Simulation summary

Crystal	Space group	Case	Theory	Remark	Result	experimental value
AlO3Y	R-3c	-	SevenNet-0+D3(BJ) (machine-learned potential)	-	lowest optical phonon at the zone centre (negative if imaginary) -50.46 cm⁻¹	-
TlCl	F-43m	-	HSE03	-	calculated band gap 3.90 eV	TlCl (cubic, Pm-3m): band gap 3.2 eV
C2Nb3	P63/mmc	-	PET-MAD-S 1.6 (machine-learned potential)	-	formation energy -0.47 eV per atom	-
FeNiP2S6	C2	-	vdW-DF-cx	-	magnetic moment 0.20 μB per atom	-
Hf2NbSi8Ti	Pmm2	-	MACE-MPA-0 (machine-learned potential)	-	formation energy -0.54 eV per atom	-
KNbO3	Amm2	+1.5% shear strain between [001] and [010]	PBE0@PBE	-	calculated smallest direct gap 5.543 eV	-
Al5CoNi2Ru	Pmm2	pressurized to 8 GPa	GGA-PBEsol	-	lattice constant a 3.954 Å; lattice constant b 4.055 Å; lattice constant c 7.844 Å; density 5.444 g/cm³; mean distance to the nearest neighbour 2.354 Å; shortest distance from Ru to its first shell of neighbours 2.378 Å	-
SmNiFeGa2	I-4m2	on the lattice of SmNiFeSn2	GGA-PBEsol	-	density of states within about 0.2 eV of the Fermi level 2.692 states/eV per atom; spin polarisation near the Fermi level 60.19 %; largest spin moment on one atom 5.424 μB	-
Cu4Pt	Immm	-	GGA-PBEsol	-	bulk modulus 189 GPa	-
HfMo2O8Ti	P2/m	[001] axis strained uniaxially by +1.5%	r²SCAN+D3(BJ)	-	density of states within about 0.4 eV of the Fermi level 0.308 states/eV per atom; spin polarisation near the Fermi level 99.36 %; largest spin moment on one atom 1.053 μB	-
Ba5O15TbV4	P1	-	PBE+U	-	lattice constant a 5.767 Å; lattice constant b 5.800 Å; lattice constant c 12.32 Å	-
GeMgNi4	P-6m2	-	WC	-	density of states within about 0.2 eV of the Fermi level 0.645 states/eV per atom	-
lanarkite-type MoO5Pb2	-	[100] axis strained uniaxially by +1%	GGA-PBEsol	-	calculated smallest direct gap 2.893 eV	-
Ga2AlAs3	Imm2	+2% biaxial strain in the (001) plane, other dimensions held	PBE0@PBE	-	calculated smallest direct gap 1.904 eV	-
AlB2-type TaB2	P6/mmm	-	GGA-PBEsol	-	elastic Debye temperature 658.6 K	Debye temperature 452 K (calorimetric, low temperature, acoustic modes only convention, low-temperature heat capacity)
La2Co2Sn	Cmce	-	GGA-PBE	-	lattice constant a 5.906 Å; lattice constant b 10.43 Å; lattice constant c 7.187 Å	-
BiSbSe3	Cc	-	r²SCAN	doubtful: it relaxed to a cell whose proportions differ from the given one's by over 8%	volume 31.0 Å³ per atom	-
CGeSn2	P3m1	-	GGA-PBEsol	-	volume 21.7 Å³ per atom	-
Mo3S8Zr	P-6m2	-	GFN1-xTB (tight binding)	doubtful: it relaxed to a cell whose proportions differ from the given one's by over 8%	elastic constant C33 79.29 GPa; elastic constant C44 5.92 GPa; Poisson's ratio (Hill average) 0.327	-
zinc-blende CuCl	F-43m	-0.75% biaxial strain in the (110) plane	GFN1-xTB (tight binding)	-	volume 20.8 Å³ per atom	unstrained CuCl (F-43m): volume 19.90 Å³/atom (diffraction)
L10 FeNi	-	initial symmetry P4/mmm	EAM (force field)	-	energy relative to the P4mm structure 0.25 meV/atom	-
SrNi2As2	P4/nmm	-	MS2	doubtful: it includes the strain energy of another functional's geometry	formation energy -0.65 eV per atom	-
LiScAlNbO6	Pm	-	GGA-PBE	doubtful: it includes the strain energy of another functional's geometry	formation energy -2.84 eV per atom	-
MnCdPI	P3m1	-	GGA-PBE	-	formation energy -0.06 eV per atom	-